DFT results

According to DFT (r2SCAN), Fr4Sn2S5 (space group Cm, monoclinic) has an average volume per atom of 40 Å³ per atom.
According to DFT-PBE, CuAu-type CuInS2 has an average volume per atom of 22 Å³ per atom. Measurements on CuInS2 (I-42d) find a volume of 21.04 Å³/atom (diffraction).
According to DFT (r2SCAN), Sr2MnO3F (space group P4/nmm, tetragonal) has an average volume per atom of 14 Å³ per atom.
According to r²SCAN+rVV10, Cs2NiI4 (space group I4/mmm, tetragonal) has an average volume per atom of 41 Å³ per atom.
According to r²SCAN+U, Rb4YCr2F12 (space group I4_1md, tetragonal) has an average volume per atom of 17 Å³ per atom.
According to DFT (LDA), CrNbN (space group P4/nmm) has an average volume per atom of 11 Å³ per atom. Experiment gives it a volume of 11.36 Å³/atom (diffraction).
At the r²SCAN+rVV10 level, ScNiBC (space group P4/nmm) shows an average volume per atom of 11 Å³ per atom.
At the DFT (r2SCAN) level, LiSrScF6 (space group C2) shows an average volume per atom of 14 Å³ per atom.
According to DFT-PBE, Cr3Mn4C3 (space group P63mc) has an average volume per atom of 9 Å³ per atom.
At the DFT (r2SCAN) level, avogadrite (KBF4) shows an average volume per atom of 13 Å³ per atom. As measured, KBF4 (Pnma) has a volume of 11.61 Å³/atom (diffraction).
According to DFT (r2SCAN), LiCaYF6 (space group P3, trigonal) has an average volume per atom of 11 Å³ per atom.
According to DFT (r2SCAN), MgAl2GeO6 (space group R3, rhombohedral) has an average volume per atom of 9 Å³ per atom.
At the DFT (r2SCAN) level, MoAs2 (space group C2/m, monoclinic) shows an average volume per atom of 17 Å³ per atom. When MoAs2 (C2) is measured, the volume is 16.77 Å³/atom (diffraction).
According to r²SCAN+rVV10, CoAsP2 (space group Immm) has an average volume per atom of 15 Å³ per atom.
According to DFT (r2SCAN), V2MnRu4Sn (space group P4/mmm) has an average volume per atom of 14 Å³ per atom.
At the DFT (r2SCAN) level, RuRhGaGe2 (space group P-4c2, tetragonal) shows an average volume per atom of 15 Å³ per atom.
According to DFT (r2SCAN), ZnB2O4 (space group P2_1/c, monoclinic) has an average volume per atom of 8 Å³ per atom.
According to vdW-DF-cx, Nb2Br7F3 (space group C2, monoclinic) has an average volume per atom of 29 Å³ per atom.
At the r²SCAN+rVV10 level, AgInTe2 (space group P-4m2, tetragonal) shows an average volume per atom of 33 Å³ per atom. Experiment gives AgInTe2 (I-42d) a volume of 33.02 Å³/atom (diffraction).
According to DFT (r2SCAN), TiGaGe (space group Cmcm, orthorhombic) has an average volume per atom of 16 Å³ per atom.
At the DFT (r2SCAN) level, Li2PtP (space group P6_3/mmc, hexagonal) shows an average volume per atom of 14 Å³ per atom.
According to HSEsol, CsPd2AuSe4 (space group Cmmm, orthorhombic) has an average volume per atom of 31 Å³ per atom.
At the DFT (r2SCAN) level, Ra4Cu3TeO12 (space group C2/m) shows an average volume per atom of 15 Å³ per atom.
According to hybrid DFT (HSE06), TiNF (space group Pbcm) has an average volume per atom of 10 Å³ per atom.
According to r²SCAN+rVV10, Na2FeCl4 (space group Cmmm, orthorhombic) has an average volume per atom of 23 Å³ per atom.
According to DFT (r2SCAN), Co2Pt (space group Cmcm, orthorhombic) has an average volume per atom of 12 Å³ per atom.
At the DFT (r2SCAN) level, NiBN (space group R3m, rhombohedral) shows an average volume per atom of 8 Å³ per atom.
According to DFT (r2SCAN), ZrSiSe (space group P4/nmm, tetragonal) has an average volume per atom of 19 Å³ per atom. In experiments on it, the volume is 18.30 Å³/atom (diffraction).
According to r²SCAN+U, Ba3VO3(BO3) (space group P2_1/c, monoclinic) has an average volume per atom of 16 Å³ per atom.
At the DFT (r2SCAN) level, AlAsO4 (space group C2221) shows an average volume per atom of 15 Å³ per atom. In the lab, AlAsO4 (P3121) shows a volume of 13.68 Å³/atom (diffraction).
According to r²SCAN+rVV10, BaHgO2 (space group R-3m, rhombohedral) has an average volume per atom of 23 Å³ per atom. Experiment gives BaHgO2 (P6322) a volume of 20.59 Å³/atom (diffraction).
According to r²SCAN+rVV10, CsLuCdTe3 (space group Cmcm, orthorhombic) has an average volume per atom of 36 Å³ per atom. Experimentally, CsLuCdTe3 (Cmcm) has a volume of 36.40 Å³/atom (293 K, diffraction).